PbBi6Te10 (R-3m): calculated and measured properties

Formation energy: calculated: DFT-LDA -0.249 eV/atom; PBE+D3(BJ) -0.249 eV/atom; HSE06+D3 -0.279 eV/atom; PET-OMat-S+D3(BJ) (machine-learned potential) -0.242 eV/atom; r2SCAN+rVV10 -0.296 eV/atom | expt.: -333 kJ/mol, or -0.203 eV/atom (formation enthalpy, 298 K)
Lattice constant a: calculated: PBE+D3(BJ) 4.403 Å | expt.: 4.403 Å (diffraction); 4.406 Å (trigonal); 4.401 Å (powder X-ray diffraction)
Volume: calculated: r2SCAN+rVV10 34.88 Å³/atom; PBE+D3(BJ) 33.49 Å³/atom; HSE06+D3 32.37 Å³/atom; GFN1-xTB (tight binding) 30.41 Å³/atom; PET-OMat-S+D3(BJ) (machine-learned potential) 33.72 Å³/atom; DFT-LDA 33.32 Å³/atom; PET-MAD-S 1.6+D3(BJ) (machine-learned potential) 34.9 Å³/atom | expt.: 33.75 Å³/atom (diffraction)